Task: estimate the SevenNet-0 (machine-learned potential) result for NaLiO2 (P63/mmc).
Answer: volume 11 Å³/atom

Task: estimate the HSEsol result for Ba2FeInO6 (Fm-3m) (remark: not the ground state).
Answer: volume 13 Å³/atom

Task: estimate the r²SCAN result for NaAg2ScCl6 (R-3).
Answer: volume 24 Å³/atom

Q: What does r2SCAN+rVV10 give for AuZnAl4 (I41/amd)?
A: The volume is 17 Å³/atom.

Q: What does r²SCAN give for GeCdSn2SbAs3 (Cm)?
A: The volume is 29 Å³/atom.

Task: estimate the r2SCAN0 result for antiperovskite Ca3SnO (Pm-3m) (+0.75% (110) biaxial strain).
Answer: volume 23 Å³/atom
Experiment gives unstrained Ca3SnO (Pm-3m) a volume of 22.59 Å³/atom (diffraction).

Task: estimate the HSE06+D3(BJ) result for InGa3Te2Se2 (R3m) (+0.5% (0001) biaxial strain).
Answer: volume 27 Å³/atom

Q: What does GGA-PBEsol give for Zr4Mo4Al3Ga (Amm2) (+1.2% (001) biaxial strain)?
A: The volume is 18 Å³/atom.